vdW-DF3-opt1 predicts that Ba2ZnSeO6 [Fm-3m, No. 225] ((001) in-plane biaxial strain of +1.2%) has an atomic volume of 12.8 Å^3/atom. mBJ predicts that CdZn3O4 [R-3m, No. 166] has a m_e* of 0.29 m_e. LDA gives SrHOI [P63mc, No. 186] an atomic volume of 21.0 Å^3/atom. HSE06 gives MgHfIrAl [F-43m, No. 216] a G_Hill of 59.13 GPa, a Hill Young's modulus E_H of 156.2 GPa, a C11 of 173.5 GPa, a C12 of 131.4 GPa, a C44 of 114.4 GPa and a ν (Hill average) of 0.321. r2SCAN gives Cd4Hg2S3TeSe2 [Cm] (-3.6% biaxial strain in the (001) plane) a strain energy E_s of 19.16 meV atom⁻¹ and an average in-plane stress (tensile positive) of -3.060 GPa. HSE12 gives KLi2Sb [R-3m, No. 166] a calculated minimum direct energy gap of 1.375 eV and a directionally averaged hole effective mass (harmonic mean) of 0.311 m_e. PBEsol predicts that RuCuBi2O6 [R3] (at 2 GPa) (remark: not the ground state) has a spin polarization near E_F of -5.42 %. HSE06 gives Lu2ZrIn [P4/mmm] a calculated bandgap of 0.00 eV. HSE06 predicts that KAlSbH [R3m] has a calculated bandgap of 2.40 eV. GW (G₀W₀@r2SCAN) gives CaZnP [C2/m, No. 12] (+3% strain applied along the [010] axis) a calculated bandgap of 1.12 eV. r2SCAN gives ScPt2Cu [I4/mmm, No. 139] an ab-plane electron-phonon resistivity at room temperature of 9.360 μΩ·cm, a phonon-induced electrical resistivity in the c direction at room temperature of 6.952 μΩ·cm, a total EPC strength λ of 0.188 and a conduction-electron mean free path at room temperature of 16.73 nm. r2SCAN+D3(BJ) gives Cd4SSe3 [R3m] an atomic volume of 27.5 Å^3/atom. r2SCAN gives α-quartz GeO2 [P3121] (+2.25% shear strain between [1-100] and [11-20]) (remark: without LO-TO splitting) a highest phonon wavenumber at q = 0 (without LO–TO splitting) of 945 cm^-1. Measurements on unstrained GeO2 (P3121) find a highest zone-centre phonon of 960 cm⁻¹ (Raman). vdW-DF-cx predicts that ZrRu2Si [Fm-3m, No. 225] (-3% [001] uniaxial strain, lateral dimensions fixed) has a strain energy E_s of 18.75 meV atom⁻¹ and an axial stress under uniaxial loading (tensile positive) of -14.09 GPa. r2SCAN gives Ca3IrC4 [C2/m, No. 12] an E_form of -0.34 eV atom⁻¹. r2SCAN gives MgY2ScAs [P4/mmm] an electronic density of states near the Fermi level (within about 0.2 eV) of 0.941 states/eV per atom. r2SCAN+SOC gives Cs2AgAuTiS4 [C222, No. 21] (P = 1.5 GPa) a calculated minimum direct energy gap of 1.995 eV. r2SCAN+SOC gives PbGe [Pmm2] an electronic density of states near the Fermi level (within about 0.2 eV) of 0.150 states/eV per atom. PET-OMAD-S (machine-learned potential) predicts that hcp Ir [P63/mmc] has a G_Hill of 178.5 GPa, a Hill Young's modulus E_H of 459.8 GPa, a C11 of 672.9 GPa, a C12 of 195.3 GPa, a C13 of 226.4 GPa and a C33 of 609.1 GPa. As measured, Ir (Fm-3m) has a shear modulus of 209 GPa (polycrystal, 298 K). As measured, Ir (fcc, Fm-3m) has a Young's modulus of 530 GPa (298 K, annealed). LDA (VWN) gives ZrSnPtS6 [P3m1, No. 156] (+2.25% [11-20]/[1-100] shear strain) a calculated minimum direct energy gap of 1.135 eV. HSE06@PBE gives Al3P2As [I-4m2] (+1% biaxial strain in the (110) plane) a calculated minimum direct energy gap of 2.563 eV. HSE06 predicts that InSe [Pnnm] has a calculated minimum direct energy gap of 1.757 eV. Experimentally, InSe (rhombohedral, R3m) has a smallest direct gap of 1.35 eV. PBEsol gives Sr5Mg [P4/mmm, No. 123] (remark: doubtful) a bulk resistivity at room temperature of 53.1 μΩ·cm. HSE06 predicts that Cs5AuBr4 [I4/mmm] has a calculated minimum direct energy gap of 3.277 eV.